Calculated properties

Formula, Space group, Functional, Atomic volume [Å3/atom], expt.
Li3MgBe2P3, "I4mm, No. 107", r²SCAN, 14.1, -
BaPd6TiS8, Pm-3, r²SCAN, 18.6, -
Zn2BeN2, "P6_3/mmc, No. 194", r²SCAN, 10.0, -
FeCo2Os, "Cmcm, No. 63", PBEsol, 11.0, -
TiTaO4, "P-1, No. 2", r2SCAN+U, 11.4, -
Ca2SnI3, "P-3m1, No. 164", r2SCAN+rVV10, 37.5, -
MnPd4B, Cmmm, r²SCAN, 14.2, -
BiCd2Cl7, "P2_1, No. 4", HSE06+D3, 29.5, -
CuVF4, "Immm, No. 71", r2SCAN+U, 11.9, -
beta-In2Se3, R-3m, r2SCAN+rVV10, 25.4, volume = 27.85 Å³/atom (diffraction)
AuGa3O6, P2/m, HSE06, 12.9, -
RuBe3, Pm-3m, r²SCAN, 9.4, -
NiInGe, R3m, r²SCAN, 16.6, -
Hf4Pd, "I4/mmm, No. 139", PBEsol, 19.9, -
PoTeSe, P212121, rev-vdW-DF2, 34.7, -
Mg2HfAs, "Pm, No. 6", r2SCAN+rVV10, 21.2, -
AlTi3O6, "P2/c, No. 13", r²SCAN, 9.9, -
Mn2Sc2S5, C2/m, r2SCAN+rVV10, 19.4, -
(NH4)2K3Al4TaF22, P1, HSE06, 12.1, -
LiCoAs, P4/nmm, r²SCAN, 14.3, -
cubic ZrOS, -, r2SCAN+rVV10, 15.5, volume = 15.40 Å³/atom (diffraction)
K3Mn5Al3SbO18, P1, r2SCAN+rVV10, 13.7, -
Sr2CuTaO6, "R-3, No. 148", PBE0, 12.1, -
Ti2SiN4, "Pm, No. 6", r²SCAN, 11.0, -